- GaAl₃O₆ (#146): HSE06@PBE calculated lowest direct band-gap energy E_dir 7.025 eV; vs experimental value: GaAl3O6 (alloy, R-3c): band gap = 7.88 eV (film, XPS energy-loss onset)
- ZnCd₂MgS₄ (#156), [112̄0] axis strained uniaxially by +1.6%: PBE calculated lowest direct band-gap energy E_dir 1.433 eV
- Ti₃HfO₈ (#6), under biaxial strain of -1% in the (001) plane: HSEsol calculated lowest direct band-gap energy E_dir 4.850 eV
- SrIn2P2 (P63/mmc), +3% uniaxial strain along [0001], other dimensions held: PBEsol calculated lowest direct band-gap energy E_dir 0.323 eV
- Al₈AsP₃Sb₄ (#160), under 4.5 GPa: PBE0@PBE calculated lowest direct band-gap energy E_dir 1.522 eV
- AlB₃N₄ (#187): rev-vdW-DF2 calculated lowest direct band-gap energy E_dir 2.393 eV
- In2GaAlN4 (Cm), +2% uniaxial strain along [100]: HSE06@PBE calculated lowest direct band-gap energy E_dir 1.663 eV
- La₂O₃ (#191), relaxed from P321: PBE calculated lowest direct band-gap energy E_dir 2.069 eV; vs experimental value: La2O3 (C-form, Ia-3): optical gap = 5.6 eV (film, onset of strong absorption, UV absorption edge)
- HfSSe (#11), [001] axis strained uniaxially by +1.6%: GW (G0W0@PBE) calculated lowest direct band-gap energy E_dir 1.493 eV
- Ga₂AlScN₄ (#6), +3.6% shear deformation between [001] and [100]: GW (G0W0@PBE) calculated lowest direct band-gap energy E_dir 3.910 eV
- BAs (#156): r2SCAN+rVV10 calculated lowest direct band-gap energy E_dir 0.885 eV; vs experimental value: BAs (zinc blende, F-43m): smallest direct gap = 4.12 eV (300 K, spectroscopic ellipsometry)
- SiGe (#164): WC (remark: doubtful: the gap is so narrow that the bands may be crossed or inverted) calculated lowest direct band-gap energy E_dir 0.043 eV
- GaInN₂ (#115): LAK calculated lowest direct band-gap energy E_dir 0.821 eV; vs experimental value: In0.5Ga0.5N (alloy, wurtzite, P63mc): band gap = 1.75 eV (film, 295 K, optical absorption)
- ScAl3N4 (Pm-3m), at 4 GPa: PBE0 calculated lowest direct band-gap energy E_dir 4.139 eV
- ZrHfSe₄ (#115): WC calculated lowest direct band-gap energy E_dir 0.291 eV
- BiAsSTe₂ (#160), lattice parameters set to BiSbSTe₂ values: PW91 (remark: doubtful: the gap is so narrow that the bands may be crossed or inverted) calculated lowest direct band-gap energy E_dir 0.148 eV
- SnSiO₄ (#65), under biaxial strain of +0.75% in the (010) plane: GW (G0W0@LDA) calculated lowest direct band-gap energy E_dir 4.032 eV
- SnSi₅C₆ (#8), (001) in-plane biaxial strain of -3.6%, no out-of-plane cell relaxation: r²SCAN calculated lowest direct band-gap energy E_dir 2.991 eV
- AlGa₄In₃Se₈ (#156), [11̄00] axis strained uniaxially by -1%: PBE+D3(BJ) calculated lowest direct band-gap energy E_dir 0.697 eV
- YF3 (Pm-3m): PBE calculated lowest direct band-gap energy E_dir 7.625 eV
- Sn₃Si₇ (#160): HSEsol calculated lowest direct band-gap energy E_dir 0.684 eV
- AlCsO₂ (#227): HSE06@PBE calculated lowest direct band-gap energy E_dir 5.969 eV
- BiCl₃, atomically thin sheet: HSE06 calculated lowest direct band-gap energy E_dir 4.303 eV
- Zn₃MgO₄ (#156), under biaxial strain of -0.8% in the (0001) plane: GLLB-SC calculated lowest direct band-gap energy E_dir 2.996 eV; vs experimental value: Mg0.25Zn0.75O (alloy, wurtzite, P63mc): band gap = 3.8 eV (film, 300 K, optical absorption)